crystal, symmetry, case, experiment, theory, remark, result
C5N4, R3c, under an applied pressure of 1 GPa, "C5N4 (R3c) at ambient pressure: a = 9.062, c = 11.625 Å", HSE06+D3, -, length of lattice vector a 8.670 Å; cell parameter along the c axis 11.31 Å; volumetric mass density 1.571 g/cm^3; mean nearest-neighbor separation 1.184 Å; smallest first-neighbour distance of carbon 1.146 Å; distance from carbon to the furthest atom in its first coordination sphere 1.477 Å
MoSi2-type PdTi2, I4/mmm, -, -, sX-LDA, -, density of electronic states g(E) within roughly 0.2 eV on either side of the Fermi level 0.557 states/eV per atom; ⟨v_F⟩ 4.783 10⁵ m/s
AlZn2Ti3, P4/mmm, -, -, HSEsol, -, density of electronic states g(E) within roughly 0.2 eV on either side of the Fermi level 0.681 states/eV per atom
Zn2Cd3Se2Te3, R3m, -, -, HISS, -, "computed direct gap E_g,dir 1.562 eV"
wurtzite cadmium sulfide, -, +1% uniaxial deformation along [0001], unstrained CdS (P63mc): volume 25.12 Å³/atom (diffraction), LDA, -, volume 25 A^3/atom
In4P2AsSb, P-4m2, -, -, PET-OMAD-S (machine-learned potential), -, compression modulus 54 GPa
YPSe4, P-1, at 1 GPa, -, HSE06+D3, -, length of lattice vector a 6.632 Å; length of lattice vector b 6.796 Å; cell parameter along the c axis 7.042 Å; volumetric mass density 4.609 g/cm^3; mean nearest-neighbor separation 2.293 Å; smallest first-neighbour distance of phosphorus 2.152 Å
InMg3Ni2Rh2, Fmmm, -, -, r²SCAN, -, length of lattice vector a 6.256 Å; length of lattice vector b 8.580 Å; cell parameter along the c axis 8.709 Å; volumetric mass density 7.260 g/cm^3; mean nearest-neighbor separation 2.655 Å; smallest first-neighbour distance of rhodium 2.655 Å
BiLi4RbCsSb, Pmm2, -, -, PET-OMat-S (machine-learned potential), without LO-TO splitting, ω_max(Γ) 370 cm⁻¹
CoNi6Sb, P-6m2, -, -, PBEsol+DMFT, -, computed energy gap 0.0 eV
HfCuInSe3, Cmcm, -, -, r²SCAN-L, -, electron effective mass m* 0.40 m₀
KNa5H4F2, Cmmm, -, -, HSE, -, hole effective mass m_h* harmonically averaged over directions 1.398 m₀
Rb2KTeH, P4/mmm, -, -, GGA-PBEsol, -, elastic Debye temperature θ_D 186.4 K
SnAgSb2, Cmmm, -, -, PET-MAD-S 1.6 (machine-learned potential), without LO-TO splitting, ω_max(Γ) 140 cm⁻¹
GaAl3P2Bi2, R3m, "+1.5% biaxial strain parallel to (0001), zero out-of-plane strain", -, GGA-PBEsol, -, computed energy gap 0.0 eV
TaMo2C3, P-6m2, -, -, WC, doubtful: it includes the strain energy of another functional's geometry, formation energy per atom -0.3 eV atom⁻¹
La2MgSiO6, I4/m, -, -, r²SCAN, -, formation energy per atom -3.4 eV atom⁻¹
Cu4InMg, F-43m, -, -, HISS, -, density of electronic states g(E) within roughly 0.2 eV on either side of the Fermi level 0.376 states/eV per atom
PtPdBa2Te2, Pc, -, -, HSE, -, hole effective mass m_h* harmonically averaged over directions 0.208 m₀; excess enthalpy over a mechanical mixture of I41md BaPdTe and I41md BaPtTe 0.690 meV atom⁻¹
CdAg2SiSe3Te, Cm, ε_biax = -1.5% in the (100) plane, -, r²SCAN, -, softest optical mode frequency at q = 0 (negative if unstable) 24.68 cm⁻¹
cesium hafnium chloride, Fm-3m, -, -, GGA-PBEsol, -, volume 31 A^3/atom
Mg2Cs2PAs, P4mm, -, -, HSE, -, computed energy gap 1.9 eV
Cu6AsN, Fm-3m, -, -, TPSSh, -, computed energy gap 1.4 eV
FeSi-type RuGe, -, ε_biax = +1.5% in the (111) plane, "unstrained RuGe (B20 cubic, P213): band gap 0.15 eV (ceramic, electrical resistivity)", B3PW91, doubtful, computed energy gap 1.0 eV
CuAg2Nb, P4/mmm, -, -, r²SCAN, -, net spin moment 0.7 Bohr magnetons per atom
NaCl-type scandium monoselenide, -, -, -, r²SCAN, without LO-TO splitting, ω_max(Γ) 238 cm⁻¹
Ga4HgP4Te, R3m, "-3.6% biaxial strain parallel to (0001), zero out-of-plane strain", -, HSE, -, strain energy per atom 35.65 meV atom⁻¹; mean in-plane stress σ_∥ (positive = tensile) -7.555 GPa
GaAgSSe, I2_12_12_1, -, "GaAgSSe (alloy, I-42d): band gap 2.33 eV (nanostructure, UV-vis absorption edge extrapolation)", HISS, -, "computed direct gap E_g,dir 2.436 eV"
Sn2TiMg5, C222, -, -, MACE-MPA-0 (machine-learned potential), -, G_VRH 22.19 GPa; E_VRH 58.28 GPa; ν_VRH 0.313; longitudinal sound velocity v_l (polycrystalline) 4.570 km s⁻¹; transverse wave speed c_T in a polycrystalline solid 2.382 km s⁻¹; elastic Debye temperature θ_D 285.0 K
Pt2Si, I4/mmm, -, -, GGA-PBEsol, -, softest optical mode frequency at q = 0 (negative if unstable) 44.96 cm⁻¹
Ba2Sb2O7, C2/m, -, -, LDA, -, formation energy per atom -2.1 eV atom⁻¹
Li2TlAsBr6, R-3, on the lattice of Li2TlSbBr6, -, GGA-PBEsol, -, softest optical mode frequency at q = 0 (negative if unstable) 26.91 cm⁻¹